Computed values

Within rev-vdW-DF2, GaInSSe2 (#160) is found to have a cell volume per atom of 24.8 Å^3/atom.

A substitutional germanium impurity at the aluminum site (6-fold site) in Al7Ti6 (#166) (1-in-28 replacement) was studied in TM (remark: doubtful: it includes the strain energy of another functional's geometry), where its substitutional energy equals -0.02 eV.

Within HSE06, neutral aluminum on the copper site (next to 8 Al and 3 Cu) in Al9Cu4Ni2 (#164) (pure-element reservoirs, 45-atom supercell) (remark: doubtful: it includes the strain energy of another functional's geometry) is found to have a defect formation enthalpy ΔH_f of 2.11 eV.

Within HSE06, a Ba2Nb2O7(110) slab (#12) (12.4 Å slab) is found to have an ionization potential (IP) of 7.11 eV.

Within HSE06, a neutral Sn-on-Ti antisite in a sheet of SnTiO3 (30-atom cell) is found to have a theoretical maximum bandgap in the neighbourhood of the Fermi energy of 3.356 eV and a theoretical energy gap between occupied and unoccupied states of 3.356 eV.

an AlAsB2P2(100) slab (#5) (10.3 Å slab) was studied in HSE06, where its γ_surf equals 1.29 J/m^2.

an Ag2AuSn(100) slab (#119) (4.3 Å slab) was studied in r2SCAN, where its γ_surf equals 0.73 J/m^2.

a Pd4Ti4Zn(001) slab (#139) (7.6 Å slab) was studied in r2SCAN, where its near-Fermi-level density of states (DOS, window half-width ≈ 0.2 eV) equals 1.043 states/eV per atom.

Within HISS, a (10-11) surface slab of Si2Y (with a thickness of about 8 Å) (remark: doubtful) is found to have a workfunction of 4.10 eV.

Within HSE06, an Al2InSb3(100) slab (#5) (13.3 Å slab) is found to have a theoretical E_g (direct) of 1.323 eV.

ordered Mg0.5Hg0.5Se0.75S0.25 (#6) was studied in PBEsol (remark: doubtful), where its average high-frequency dielectric constant equals 8.149 and its static refractive index n(0) averaged over directions equals 2.855.

Within r2SCAN, neutral palladium on the nickel site in NiPd2Sc (#123) (supercell size: 32 atoms) is found to have a near-Fermi-level density of states (DOS, window half-width ≈ 0.4 eV) of 0.625 states/eV per atom, a spin polarisation of the electronic states near the Fermi level of -47.13 % and a largest single-site spin moment (m_max) of 0.506 μB.

Within r2SCAN, an AgAu8Zn6(0001) slab (#148) (10.6 Å slab) is found to have a mean nearest-neighbour distance of 2.614 Å, a slab thickness d between the centres of the outermost atoms of 8.483 Å and a shortest interatomic distance d_min of 2.581 Å.

Neutral molybdenum on the selenium site in MoS2Se2V (#187) (pure-element reservoirs, 24-atom supercell) was studied in LDA (remark: doubtful: it includes the strain energy of another functional's geometry), where its defect formation enthalpy ΔH_f equals 3.71 eV.

Within PBEsol, Sc substituting for Sb in rhombohedral Sb (R-3m) (6.25% Sc) is found to have a near-Fermi-level density of states (DOS, window half-width ≈ 0.4 eV) of 0.249 states/eV per atom.

BeS2Zn (#31) was studied in HLE17 (remark: doubtful), where its m_h* (harmonic average over directions) equals 0.904 m_0.

Within PBEsol, AuCu3Ir2Ni10 (#47) is found to have an average distance from Au to its 12 nearest neighbors of 2.568 Å.

Within r2SCAN, a substitutional scandium impurity at the tantalum site (site 2 of 2) in IrTa (#51) (1-in-12 replacement) is found to have a unit-cell parameter a of 13.77 Å, a lattice constant b of 2.886 Å, a unit-cell parameter c of 4.815 Å, a ⟨d⟩ from the doped site to its 12 NNs of 2.841 Å and a per-atom volume change ΔV/V_0 of 0.482 %.

Pb5S4SeSnTe (#6) was studied in PBEsol, where its cell volume per atom equals 27.3 Å^3/atom.

a β-CNb2(10-10) slab (15.6 Å slab) was studied in r2SCAN+SOC, where its workfunction equals 3.50 eV.

A substitutional gallium impurity at the indium site in InPt4Sr2Zn3 (#115) (1-in-4 replacement) was studied in r2SCAN, where its unit-cell parameter a equals 4.302 Å, its unit-cell parameter c equals 10.82 Å, its ⟨d⟩ from the doped site to its 4 NNs equals 2.517 Å and its per-atom volume change ΔV/V_0 equals -0.964 %.

A substitutional silicon impurity at the indium site in spinel CuInS4Sn (#74) (1-in-4 replacement) was studied in r2SCAN, where its theoretical maximum bandgap in the neighbourhood of the Fermi energy equals 0.666 eV and its theoretical energy gap between occupied and unoccupied states equals 0.000 eV. When undoped CuInS4Sn (alloy, Fd-3m) is measured, the band gap is 1.52 eV (UV-vis-NIR spectroscopy).

The (010) surface of Na2TlAs (P21/m) (11.3 Å film) was studied in optPBE-vdW (remark: doubtful: it includes the strain energy of another functional's geometry), where its γ_surf equals 0.43 J/m^2.

Within LDA, the (100) surface of Pb2HgS3 (C2/m) (6.0 Å film) is found to have a CBM depth below vacuum of 4.68 eV.